compound, symmetry, method, computed Eg [eV], observed
K3NbSe4, I-43m, HSE06, 2.54, -
Pb2(CO3)I2, P4/mbm, G0W0 with spin-orbit coupling, 2.84, -
O3-type NaCrS2, R-3m, HSE06, 2.35, -
BaSn2S5, Fd-3m, HSE06, 2.89, "BaSn2S5 (orthorhombic): band gap = 2.35 eV (single crystal, approximate value)"
(NH4)3Ga2(PO4)3, C2/c, HSE06, 6.24, -
In3AsTe2I2, P3m1, HSE06, 1.22, -
YPO4, I41/a, HSE06, 7.31, "YPO4 (I41/amd): optical gap = 8.55 eV (powder, 7 K, exciton peak in VUV luminescence excitation spectrum)"
LuBiMoO6, Pca21, PBEsol, 2.14, -
Ru3Be, P4/nmm, r2SCAN, 0.00, -
K4MgAs2, R-3m, HSE06, 1.02, -
CdGa2I2Br6, P-3, HSE06, 1.77, -
titanium monosilicide, P-6m2, r2SCAN, 0.00, "TiSi (Pnma): band gap = 0 eV (metallic, no gap)"